C8H6BrIN2O3 (P-1): calculated and measured properties

Volume. Calculations give 12.24 Å³/atom with r2SCAN+rVV10. Experiment gives 13.09 Å³/atom (293 K, diffraction).